Computed values

With PBEsol, we obtain for Fe$_{6}$GaSn (P4/mmm) (at 15 GPa) a density of states within about 0.2 eV of the Fermi energy of 0.609 states/eV per atom, a spin polarization around the Fermi energy of -51.01 % and a largest on-site spin moment of 2.272 μ_B. Calculations on NbZrN$_{2}$ (P$\bar{6}$m2) with r2SCAN+SOC yield a density of states within about 0.2 eV of the Fermi energy of 0.374 states/eV per atom. Calculations on CoSi (Pnma) with PBE yield a density of states within about 0.2 eV of the Fermi energy of 0.423 states/eV per atom, a spin polarization around the Fermi energy of -17.38 % and a largest on-site spin moment of 0.317 μ_B. Calculations on CoIrAl$_{2}$ (Fm$\bar{3}$m) (on the lattice of LiIrAl2) with r²SCAN yield a density of states within about 0.2 eV of the Fermi energy of 0.358 states/eV per atom, an average v$_{F}$ of 6.226 10⁵ m/s, a spin polarization around the Fermi energy of 26.34 % and a largest on-site spin moment of 0.994 μ_B. With PBE, we obtain for CdAgZn2 (Fm-3m) a density of states within about 0.2 eV of the Fermi energy of 0.187 states/eV per atom, an average v$_{F}$ of 15.38 10⁵ m/s, a C11 of 105.6 GPa, a C12 of 105.8 GPa and a C44 of 65.49 GPa. With PBEsol, we obtain for an isolated sheet of VNi$_{3}$Te$_{8}$ (+1.5% biaxial strain in its plane) a density of states within about 0.2 eV of the Fermi energy of 0.686 states/eV per atom, a spin polarization around the Fermi energy of 22.54 %, a largest on-site spin moment of 1.241 μ_B, an E(ε) − E(0) of 0.859 meV per atom and a mean in-plane 2D stress (positive = tensile) of 0.350 N/m. Calculations on LiRhPtBi (F$\bar{4}$3m) with PBE yield a density of states within about 0.2 eV of the Fermi energy of 0.897 states/eV per atom and an average v$_{F}$ of 2.853 10⁵ m/s. Calculations on rock-salt LaS with WC yield a density of states within about 0.2 eV of the Fermi energy of 0.548 states/eV per atom and an average v$_{F}$ of 7.199 10⁵ m/s. Calculations on D023 ZrAl$_{3}$ (I4/mmm) (+2% biaxial strain in the (001) plane) with PBEsol yield a density of states within about 0.2 eV of the Fermi energy of 0.290 states/eV per atom, an E(ε) − E(0) of 10.75 meV per atom and an average in-plane normal stress (+ tensile, − compressive) of 4.784 GPa. With WC, we obtain for Sn5Si3 (P3m1) a density of states within about 0.2 eV of the Fermi energy of 0.150 states/eV per atom. With LAK, we obtain for TaNb$_{2}$WGe$_{4}$ (R3m) a density of states within about 0.2 eV of the Fermi energy of 0.481 states/eV per atom. Calculations on La2RuAlO6 (I4/m) with PBE yield a density of states within about 0.2 eV of the Fermi energy of 0.431 states/eV per atom, a spin polarization around the Fermi energy of -88.74 % and a largest on-site spin moment of 0.703 μ_B. With PBE, we obtain for CsCl-type NiAl (-0.5% biaxial strain in the (001) plane) a density of states within about 0.2 eV of the Fermi energy of 0.424 states/eV per atom, an average v$_{F}$ of 7.258 10⁵ m/s, an E(ε) − E(0) of 0.204 meV per atom and an average in-plane normal stress (+ tensile, − compressive) of -0.510 GPa. With WC+SOC, we obtain for rock-salt NbC a density of states within about 0.2 eV of the Fermi energy of 0.365 states/eV per atom and an average v$_{F}$ of 8.021 10⁵ m/s. Calculations on W$_{2}$Mo (Fmmm) (-3% uniaxial strain along [100]) with PBEsol yield a density of states within about 0.2 eV of the Fermi energy of 0.538 states/eV per atom. Calculations on CaCu$_{5}$ (P6/mmm) with TPSS yield a density of states within about 0.2 eV of the Fermi energy of 0.403 states/eV per atom. Calculations on fcc Li with AM05 yield a density of states within about 0.2 eV of the Fermi energy of 0.495 states/eV per atom, an average v$_{F}$ of 7.982 10⁵ m/s, an unscreened plasma energy averaged over polarisation directions of 6.654 eV and a direction-averaged ρλ of 9.391 10⁻¹⁶ Ω m². When Li (Im-3m) is measured, the plasma energy is 6.4 eV (by fitting optical data). Calculations on Rb$_{2}$Sn$_{2}$O$_{5}$ (P4/mmm) with PBEsol yield a density of states within about 0.2 eV of the Fermi energy of 0.112 states/eV per atom. With PW91, we obtain for CsMn2P2 (I4/mmm) (+1.6% biaxial strain in the (001) plane) a density of states within about 0.2 eV of the Fermi energy of 0.771 states/eV per atom, a spin polarization around the Fermi energy of -74.08 %, a largest on-site spin moment of 1.741 μ_B, an E(ε) − E(0) of 3.428 meV per atom and an average in-plane normal stress (+ tensile, − compressive) of 1.608 GPa. Experimentally, CsMn2P2 (I4/mmm) has an ordered moment of 2.94 μB (for Mn, at 3.5 K, by neutron diffraction, on a powder). Calculations on ZrOHCl (Pmm2) (-1.6% biaxial strain in the (001) plane) with SCAN yield a density of states within about 0.2 eV of the Fermi energy of 0.539 states/eV per atom and an average v$_{F}$ of 2.250 10⁵ m/s. With PBE, we obtain for epsilon-Ag$_{3}$Sn (Pmmn) (+1.6% biaxial strain in the (010) plane) a density of states within about 0.2 eV of the Fermi energy of 0.286 states/eV per atom, an E(ε) − E(0) of 3.446 meV per atom and an average in-plane normal stress (+ tensile, − compressive) of 1.750 GPa. Calculations on AgO (P4$_{2}$/mmc) (+1.6% biaxial strain in the (001) plane, other dimensions held) with LDA yield a density of states within about 0.2 eV of the Fermi energy of 0.438 states/eV per atom and an average v$_{F}$ of 3.618 10⁵ m/s. With PBEsol, we obtain for Li2VTe2 (P-4m2) (on the lattice of Li2VSe2) a density of states within about 0.2 eV of the Fermi energy of 0.504 states/eV per atom, a spin polarization around the Fermi energy of 93.76 % and a largest on-site spin moment of 2.369 μ_B. Calculations on Hf4ZrC2N3 (Imm2) (-1% biaxial strain in the (001) plane) with TPSS yield a density of states within about 0.2 eV of the Fermi energy of 0.264 states/eV per atom.